Computed values

According to MEAM (force field), monoclinic CSi2 (C2/m, monoclinic) (-1.6% (100) biaxial strain) has an energy relative to the unstrained structure of 5.150 meV per atom and an average in-plane stress (tensile positive) of -3.349 GPa.

At the HSE06@PBE level, CdIn2Se4 (P-42m) (+1% biaxial strain in the (001) plane, other dimensions held) shows a calculated energy gap of 1.6 eV. Measurements on unstrained CdIn2Se4 (P-42m) find a band gap of 1.55 eV (photocurrent spectral response in a photoelectrochemical cell).

According to PBE+U, Lu4GdNi19B6 (P6/mmm) has a mean atomic volume of 12 Å^3/atom.

According to PBEsol, CoPtNi2 (R-3m) has a mean atomic volume of 12 Å^3/atom.

At the SevenNet-0 (machine-learned potential) level, tetragonal AlBi2O6Ru (P4/mmm, tetragonal) shows a G_Hill of 41.51 GPa, an E_Hill of 116.2 GPa, a second-order elastic constant C11 of 231.4 GPa, a second-order elastic constant C12 of 189.4 GPa, a second-order elastic constant C13 of 150.6 GPa and a second-order elastic constant C33 of 297.1 GPa.

According to PBE, AuCuSn2 (P3m1) (-2.4% biaxial strain in the (0001) plane) has a mean atomic volume of 21 Å^3/atom.

According to PBE, orthorhombic BaO6Ru2Sr (Amm2, orthorhombic) has a maximum first-shell Sr–neighbour separation r_max of 2.638 Å.

At the PBE level, tetragonal Ruddlesden-Popper Hf2O7Sr3 (at a pressure of 7.5 GPa) shows a mean atomic volume of 14 Å^3/atom.

At the GFN1-xTB (tight binding) level, Ni3Si (Pm-3m) (+3.6% biaxial strain in the (111) plane, other dimensions held) (remark: without LO-TO splitting) shows a highest optical phonon frequency at Γ of 139 cm^-1.

According to PBE+U, monoclinic Ba3Cr2MnO9 (C2, monoclinic) has a net magnetization of 0.5 μB/atom.

According to PET-OMat-S (machine-learned potential), orthorhombic As2In3N (Imm2, orthorhombic) has a formation energy of 0.0 eV atom⁻¹.

At the r2SCAN level, fcc indium shows a D(E) averaged from about 0.2 eV below to about 0.2 eV above EF of 0.435 states/eV per atom, a mean carrier speed at the Fermi energy of 15.12 10⁵ m/s, a G_Hill of 3.64 GPa, an E_Hill of 10.62 GPa, an energy relative to bcc of -19.03 meV per atom and a polycrystalline Poisson's ratio ν (Hill average) of 0.460. Measurements on In (A6 (tetragonal), I4/mmm) find a Poisson's ratio of 0.455. Measurements on In (I4/mmm) find a shear modulus of 3.7 GPa. Measurements on In (tetragonal (tI2), I4/mmm) find a Young's modulus of 10.6 GPa (298 K).

According to PBE+D3(BJ), rhombohedral Ga2SeTe (R3m, rhombohedral) (at a pressure of 1 GPa) has a unit-cell parameter a of 3.912 Å, a lattice constant c of 23.83 Å, a crystal density of 5.459 g/cm3, a mean nearest-neighbour distance of 2.500 Å, a minimum first-shell coordination distance d_min of Ga of 2.428 Å and a maximum first-shell Ga–neighbour separation r_max of 2.625 Å.

At the SevenNet-l3i5 (machine-learned potential) level, tetragonal Mg3O4Zn (I4/mmm, tetragonal) shows a mean atomic volume of 10 Å^3/atom.

According to SevenNet-0 (machine-learned potential), tetragonal CoCuFe5Pt (P4/mmm, tetragonal) has a formation energy of -0.1 eV atom⁻¹.

At the r2SCAN level, orthorhombic tantalum pentoxide (Pbam, orthorhombic) shows a harmonic mean of the directional hole effective masses of 4.913 m_0.